Simulation summary

HSE06@PBE run on GaInAl2N4 (space group P4/mmm), at 2 GPa finished: calculated E_g = 2.44 eV
MACE-MPA-0 (machine-learned potential) run on Al2YScO6 (space group P4/mmm) (remark: without LO-TO splitting) finished: highest optical phonon frequency at Γ = 841 cm⁻¹
r²SCAN run on Mo2WTaP4 (space group Pmm2), +1.6% biaxial strain in the (001) plane, other dimensions held finished: average DOS within approximately ±0.2 eV of the Fermi level = 0.371 states/eV per atom, strain energy = 13.12 meV per atom, mean in-plane stress (negative in compression) = 8.710 GPa
r²SCAN run on YAuO2 (space group P4mm), on the lattice of AuInO2 finished: average DOS within approximately ±0.2 eV of the Fermi level = 0.317 states/eV per atom, mean magnitude of the group velocity on the Fermi surface = 2.250 10⁵ m/s
r²SCAN run on ordered Hf0.25Zr0.25Ti0.5O2 (space group Cmm2), -1% uniaxial strain along [100] finished: V/N = 11.5 Å³ per atom
LDA run on ordered Sn0.5Ge0.5O (space group P4/nmm), +1.6% biaxial strain in the (001) plane, other dimensions held finished: strain energy = 5.222 meV per atom, mean in-plane stress (negative in compression) = 3.636 GPa
PBE+D3(BJ) run on ordered W0.5Mo0.5Se0.25Te1.75 (space group Pm) finished: minimum first-shell coordination distance d_min of W = 2.529 Å, largest W–ligand distance in the first coordination shell = 2.853 Å
GGA-PBE run on HgCu2SiSe4 (space group I-4), -2.4% biaxial strain in the (001) plane, other dimensions held finished: strain energy = 12.08 meV per atom
PET-MAD-S 1.6 (machine-learned potential) run on ordered In0.2Ga0.4Al0.4Sb (space group R3m), +2% biaxial strain in the (0001) plane finished: V/N = 31.2 Å³ per atom
rVV10 run on ZnPbTe2 (space group P6_3mc) finished: CBM effective mass = 0.20 m0
GGA-PBE run on Ge2SnTiO6 (space group P4/mmm) finished: CBM effective mass = 0.29 m0
optB88-vdW run on MoReSe4, sheet, +1.5% uniaxial strain along a shortest lattice vector finished: electron work function = 4.54 eV
GGA-PBE run on Ba2YTaO6 (space group Fm-3m) finished: V/N = 15.4 Å³ per atom
GW (G₀W₀@PBE) run on B3N2As (space group Cm) finished: calculated E_g = 1.32 eV
GGA-PBE run on La7Os2Ni2B9 (space group C2/m) finished: V/N = 19.8 Å³ per atom
GGA-PBE run on ordered Ta0.4Nb0.6N (space group R-3m) finished: formation energy per atom = -0.95 eV per atom
GGA-PBE run on AlGa4TaTi4 (space group C2/m), +2% uniaxial strain along [001] finished: calculated E_g = 0.00 eV
PBE+D3(BJ) run on 2H-Ag finished: mass density = 10.55 g/cm^3, mean NN distance = 2.884 Å, lattice constant a = 2.885 Å, unit-cell edge length c = 4.708 Å, average distance from the Ag site to its 12 nearest neighbors = 2.885 Å; vs measured: a = 2.93, c = 4.79 Å (diffraction); Ag (cubic close-packed, Fm-3m): density 10.5 g/cm³
optB86b-vdW run on AlBNP (space group P-6m2) finished: CBM effective mass = 0.22 m0
GGA-PBEsol run on Cu4GeP10 (space group R3m) finished: V/N = 16.7 Å³ per atom
PET-OMat-S+D3(BJ) (machine-learned potential) run on ordered AlP0.75As0.25 (space group P-4m2), +2.25% biaxial strain in the (001) plane, other dimensions held finished: strain energy = 11.95 meV per atom, mean in-plane stress (negative in compression) = 3.893 GPa
PET-OMat-S (machine-learned potential) run on rock-salt HfN (space group Fm-3m), at 1.5 GPa finished: V/N = 11.6 Å³ per atom; vs measured: HfN (Fm-3m) at ambient pressure: volume 11.53 Å³/atom (diffraction)
GGA-PBE run on ordered Hf0.2Zr0.4Ti0.4N (space group C2/m), -1% biaxial strain in the (001) plane finished: average DOS within approximately ±0.2 eV of the Fermi level = 0.388 states/eV per atom, strain energy = 3.885 meV per atom, mean in-plane stress (negative in compression) = -5.508 GPa
r²SCAN run on Au2Ti (space group I4/mmm), +1.6% biaxial strain in the (001) plane finished: average DOS within approximately ±0.2 eV of the Fermi level = 0.485 states/eV per atom, mean magnitude of the group velocity on the Fermi surface = 3.049 10⁵ m/s, spin polarisation near the Fermi level = 44.37 %, maximum local spin moment = 0.415 Bohr magnetons, strain energy = 6.094 meV per atom, mean in-plane stress (negative in compression) = 3.757 GPa
GGA-PBE run on HfSe2, 2D sheet finished: mean NN distance = 2.688 Å, out-of-plane distance between the outermost atoms = 3.148 Å, lattice constant a = 3.775 Å, average distance from the Se site to its 3 nearest neighbors = 2.688 Å
PET-OMAD-S (machine-learned potential) run on ordered W0.375Mo0.625 (space group C2) (remark: without LO-TO splitting) finished: highest optical phonon frequency at Γ = 251 cm⁻¹
LDA run on alpha′-FeCo finished: average DOS within approximately ±0.2 eV of the Fermi level = 0.933 states/eV per atom, mean magnitude of the group velocity on the Fermi surface = 3.114 10⁵ m/s, spin polarisation near the Fermi level = -65.95 %, maximum local spin moment = 2.530 Bohr magnetons; vs measured: ordered moment 3 μB (CuZn type, for Fe, ordered state)
LAK run on β-AlPt finished: V/N = 14.6 Å³ per atom
PBE+D3(BJ) run on GeSSe (space group P3m1), -1.6% biaxial strain in the (0001) plane finished: lattice constant a = 3.449 Å, unit-cell edge length c = 5.917 Å, mass density = 5.003 g/cm^3, mean NN distance = 2.462 Å, minimum first-shell coordination distance d_min of Se = 2.522 Å, largest Se–ligand distance in the first coordination shell = 2.522 Å; vs measured: unstrained GeSSe (α): density 4 g/cm³
revPBE run on VLiF4 (space group I4_1/a), spins alternating (001) planes (remark: doubtful: it includes the strain energy of another functional's geometry) finished: energy relative to the ferromagnetically initialized configuration = 22.66 meV per V atom
MACE-MPA-0 (machine-learned potential) run on Ti3SrBa2O9 (space group Cmmm), +2% biaxial strain in the (001) plane finished: strain energy = 9.558 meV per atom, mean in-plane stress (negative in compression) = 5.729 GPa
GGA-PBEsol run on Si3GeSn2 (space group P3m1) (remark: doubtful: it includes the strain energy of another functional's geometry) finished: formation energy per atom = 0.16 eV per atom